First-principles data

| compound | symmetry | case | theory | remark | result | measured |
|---|---|---|---|---|---|---|
| YPdBC | - | (100) film, ≈9-Å-thick layer with the outermost Pd substituted by Cu, indices in the ordered crystal's lattice basis | AM05 | - | electronic DOS in a window of about ±0.2 eV centered on the Fermi energy 0.291 states/eV per atom | - |
| CsCl-type LaAg | Pm-3m | (110) surface, 8.0 Å film | DFT-HSE06 | - | electronic DOS in a window of about ±0.2 eV centered on the Fermi energy 0.768 states/eV per atom | - |
| HfTiSi (100) | P4/nmm | 11.2 Å slab | AM05 | - | electronic DOS in a window of about ±0.2 eV centered on the Fermi energy 1.038 states/eV per atom | - |
| BaRh2Zn | R-3m | (10-10) surface, 7.7 Å film | r²SCAN+SOC | - | electronic DOS in a window of about ±0.2 eV centered on the Fermi energy 0.831 states/eV per atom | - |
| V<sub>8</sub>Au | I4/mmm | - | DFT-r2SCAN | - | electronic DOS in a window of about ±0.2 eV centered on the Fermi energy 0.959 states/eV per atom | - |
| V<sub>2</sub>FePt<sub>6</sub> (10-10) | P-62m | 12.7 Å slab | r²SCAN+rVV10 | not the ground state | electronic DOS in a window of about ±0.2 eV centered on the Fermi energy 0.783 states/eV per atom; spin polarization P close to the Fermi level 13.15 %; maximum site-projected spin moment 3.416 μ_B | - |
| La<sub>5</sub>NiTe<sub>2</sub> (010) | Pbam | 18.8 Å slab | DFT-r2SCAN | - | electronic DOS in a window of about ±0.2 eV centered on the Fermi energy 1.143 states/eV per atom | - |
| Pd3In | Pm-3m | (311) surface, 3.6 Å film | DFT-HSE06 | - | electronic DOS in a window of about ±0.2 eV centered on the Fermi energy 0.446 states/eV per atom | - |
| Pd<sub>3</sub>Ni | - | (0001) film, approximately 9 Å thick, with Pt on the outermost Pd sites | DFT-r2SCAN | doubtful | electronic DOS in a window of about ±0.2 eV centered on the Fermi energy 1.044 states/eV per atom | - |
| Mo6Ni7 | R-3m | (10-11) surface, 4.0 Å film | DFT (LDA) | - | electronic DOS in a window of about ±0.2 eV centered on the Fermi energy 1.218 states/eV per atom | - |
| ZrTaW2C4 | P21/m | (100) surface, 11.9 Å film | DFT-PBEsol | - | electronic DOS in a window of about ±0.2 eV centered on the Fermi energy 0.488 states/eV per atom | - |
| CaCuBi | F-43m | - | SOGGA | - | electronic DOS in a window of about ±0.2 eV centered on the Fermi energy 0.079 states/eV per atom | - |
| CaPtPdIn | F-43m | - | r²SCAN+SOC | - | electronic DOS in a window of about ±0.2 eV centered on the Fermi energy 0.452 states/eV per atom; average band velocity magnitude at E<sub>F</sub> 7.250 10⁵ m/s | - |
| RhPt<sub>2</sub> (001) | I4<sub>1</sub>/amd | 17.4 Å slab | HISS | - | electronic DOS in a window of about ±0.2 eV centered on the Fermi energy 1.154 states/eV per atom | - |
| YbMn<sub>2</sub>Ge<sub>2</sub> | I4/mmm | - | DFT-HSE06 | - | electronic DOS in a window of about ±0.2 eV centered on the Fermi energy 0.322 states/eV per atom; spin polarization P close to the Fermi level 25.02 %; maximum site-projected spin moment 3.679 μ_B | ordered moment = 3.03 μB (for Mn, at 10 K, by neutron diffraction, on a powder) |
| Ba<sub>2</sub>AuSi | R3m | - | DFT-PBEsol | - | electronic DOS in a window of about ±0.2 eV centered on the Fermi energy 0.777 states/eV per atom; average band velocity magnitude at E<sub>F</sub> 2.979 10⁵ m/s | - |
| Ti<sub>2</sub>In<sub>3</sub> (100) | P4/m | 10.1 Å slab | HSEsol | - | electronic DOS in a window of about ±0.2 eV centered on the Fermi energy 0.522 states/eV per atom | - |
| Y<sub>2</sub>ZrCo<sub>2</sub> (100) | Immm | 5.6 Å slab | DFT-r2SCAN | - | electronic DOS in a window of about ±0.2 eV centered on the Fermi energy 1.066 states/eV per atom | - |
| VRuIrGa (110) | F-43m | 4.2 Å slab | DFT-PBEsol | - | electronic DOS in a window of about ±0.2 eV centered on the Fermi energy 0.633 states/eV per atom | - |
| TiNb<sub>2</sub>Ru<sub>3</sub> (110) | P4/mmm | 8.6 Å slab | DFT-r2SCAN | - | electronic DOS in a window of about ±0.2 eV centered on the Fermi energy 0.744 states/eV per atom | - |
| Sc<sub>3</sub>Pt<sub>2</sub>Ga<sub>3</sub> | P-62m | - | DFT (LDA) | - | electronic DOS in a window of about ±0.2 eV centered on the Fermi energy 0.590 states/eV per atom | - |
| Nb<sub>4</sub>B<sub>2</sub>SnGe (11-20) | P-6m2 | 8.2 Å slab | r²SCAN+SOC | - | electronic DOS in a window of about ±0.2 eV centered on the Fermi energy 0.436 states/eV per atom | - |
| Sr<sub>2</sub>In<sub>3</sub> (100) | Fdd2 | 5.6 Å slab | DFT-HSE06 | - | electronic DOS in a window of about ±0.2 eV centered on the Fermi energy 0.632 states/eV per atom | - |
| Fe<sub>2</sub>Pt<sub>5</sub>Ni<sub>3</sub> | P4/mmm | - | DFT-r2SCAN | - | electronic DOS in a window of about ±0.2 eV centered on the Fermi energy 0.929 states/eV per atom; spin polarization P close to the Fermi level -65.96 %; maximum site-projected spin moment 3.311 μ_B | - |
| ScHf<sub>4</sub>Zn<sub>5</sub> (110) | P4/mmm | 6.9 Å slab | DFT-PBEsol | - | electronic DOS in a window of about ±0.2 eV centered on the Fermi energy 1.030 states/eV per atom | - |
| Y<sub>3</sub>RhPd<sub>2</sub>InSn<sub>2</sub> (010) | Amm2 | 19.9 Å slab | DFT-HSE06 | doubtful | electronic DOS in a window of about ±0.2 eV centered on the Fermi energy 0.308 states/eV per atom | - |
| MgYAuAg | - | (110) film, ≈7-Å-thick layer | DFT-r2SCAN | - | electronic DOS in a window of about ±0.2 eV centered on the Fermi energy 0.567 states/eV per atom | - |
| Y<sub>4</sub>Ag<sub>2</sub>InGa (11-20) | R-3m | 10.2 Å slab | DFT (LDA) | - | electronic DOS in a window of about ±0.2 eV centered on the Fermi energy 0.872 states/eV per atom | - |
| RhNi<sub>4</sub> (110) | I4/mmm | 7.2 Å slab | DFT-r2SCAN | - | electronic DOS in a window of about ±0.2 eV centered on the Fermi energy 1.160 states/eV per atom; spin polarization P close to the Fermi level -69.09 %; maximum site-projected spin moment 1.081 μ_B | - |
| Pt | Fm-3m | (311) surface, 3.5 Å film | BEEF-vdW | - | electronic DOS in a window of about ±0.2 eV centered on the Fermi energy 2.041 states/eV per atom | - |
| HfAsP (100) | P4/nmm | 14.3 Å slab | HISS | - | electronic DOS in a window of about ±0.2 eV centered on the Fermi energy 0.243 states/eV per atom | - |
| SrRhAs | P213 | (001) surface, 13.0 Å film | optB88-vdW | - | electronic DOS in a window of about ±0.2 eV centered on the Fermi energy 0.521 states/eV per atom | - |